formula	space group	case	theory	remark	result	observed
Al4 As1 P3	P$\bar{4}$3m	-	GFN1-xTB (tight binding)	-	atomic volume 21.4 Å3/atom	-
(010) Co1 Na2 O4 Ru1 surface	C2/m	7.6 Å film	DFT-PBEsol	-	D(E) averaged from about 0.2 eV below to about 0.2 eV above E$_{F}$ 0.505 states/eV per atom; spin polarization ratio near the Fermi energy -52.15 %; maximum spin magnetic moment on a single atom 2.570 Bohr magnetons	-
Al3SbAs2	P3m1	(11-20) surface, 4.2 Å film	HSE06@PBE	-	calculated minimum vertical band gap 2.548 eV	-
alpha-As2Te3	C2/m	(100) surface, 13.9 Å film	BLYP	-	electron affinity χ 3.84 eV	-
(11$\bar{2}$0) Cd4 S3 Te1 surface	R$\bar{3}$m	7.8 Å film	DFT-PBEsol	-	electron affinity χ 4.81 eV	-
bismuth oxytelluride	I4/mmm	-	DFT-PBEsol	-	calculated E$_{g}$ 0.00 eV	-
Ge1 S3 Se1 Sn1	C2/m	As-for-S substitution (next to 1 Ge and 2 Sn), 1 in 12	r²SCAN+D3(BJ)+SOC	doubtful: it includes the strain energy of another functional's geometry	energy of substitution 1.86 eV	-
2H-stannic sulfide	-	freestanding sheet, 4 layers	PBE+D3(BJ)	-	electron affinity χ 5.27 eV	SnS2 (P-3m1): electron affinity = 4.16 eV (single crystal, 300 K, slight surface contamination, possible band bending, XPS and IPES)
La2 Li1 Na1 O12 Ti4	I4/mmm	-	vdW-DF2	doubtful: it includes the strain energy of another functional's geometry	E$_{mix}$ (ref. NaLaTi$_{2}$O$_{6}$ and LiLaTi$_{2}$O$_{6}$, both P4/mmm) 0.058 meV per atom	-
S2 Se4 Sn3	Cm	-	PBE+D3(BJ)	doubtful	directionally averaged hole effective mass (harmonic mean) 0.572 m_e	-
(110) Heusler LiPd$_{2}$Ga surface	Fm$\bar{3}$m	6.3 Å film	DFT-PBEsol	doubtful	D(E) averaged from about 0.2 eV below to about 0.2 eV above E$_{F}$ 0.261 states/eV per atom	-
(110) Ge1 O4 Si1 surface	C222$_{1}$	10.2 Å film	optB88-vdW	-	electron affinity χ 4.67 eV	-
layered LiMoO2	R-3m	(11-20) surface, 6.9 Å film	DFT-PBEsol	doubtful	D(E) averaged from about 0.2 eV below to about 0.2 eV above E$_{F}$ 0.169 states/eV per atom	-
brezinaite (Cr$_{3}$S$_{4}$)	-	(001)-oriented surface, 5.4 Å film	DFT-PBE	-	average nearest-neighbour interatomic distance 2.188 Å; film thickness t from the outermost nuclear positions 4.298 Å; shortest interatomic distance 2.129 Å	-
rutile NiF2	P42/mnm	-	MACE-MPA-0 (machine-learned potential)	-	atomic volume 11.3 Å3/atom	volume = 11.11 Å³/atom (diffraction)
Ge5 Si3	P3m1	Ga-for-Ge substitution (site 2 of 5), 5% Ga	DFT-PBEsol	-	length of lattice vector a 3.929 Å; cell parameter along the c axis 12.94 Å; mean dopant–neighbour distance over the 4 closest atoms 2.402 Å; per-atom volume change ΔV/V$_{0}$ -0.012 %	-
Ni1 Ru1	P4/mmm	-	DFT-PBE	-	atomic volume 12.4 Å3/atom	-
(100) Al4 As2 Ga1 P3 surface	Imm2	7.9 Å film	DFT-PBEsol	doubtful: it includes the strain energy of another functional's geometry	surface formation energy 0.88 J/m^2	-
Te5Se	C2	(100) surface, 17.5 Å film	DFT-PBE	-	VBM depth below vacuum 5.00 eV	-
Al2 Ga1 P4 Sc1	P4/mmm	neutral Ga vacancy defect, under +3% of biaxial strain in the (001) plane, 32-atom cell, from the pure elements	DFT-PBE	doubtful: it includes the strain energy of another functional's geometry	defect formation energy 2.11 eV	-
NaBaBi	P31m	neutral Na interstitial, 27-atom cell, from the pure elements	PET-OMat-S (machine-learned potential)	-	defect formation energy 1.01 eV	-
In1 N5 Sc2 Y2	C2/m	-	DFT (LDA)	doubtful: it includes the strain energy of another functional's geometry	formation energy per atom -1.78 eV per atom	-
Al2AsSb	R3m	Ni substituting for Al (next to 1 As and 3 Sb), 1 in 14	DFT-PBEsol	doubtful	total spin magnetic moment of the cell 0.998 Bohr magnetons; maximum spin magnetic moment on a single atom 0.429 Bohr magnetons	-
InGaAl2N4	Cm	-	r²SCAN+D4	doubtful: it includes the strain energy of another functional's geometry	formation energy per atom -1.02 eV per atom	-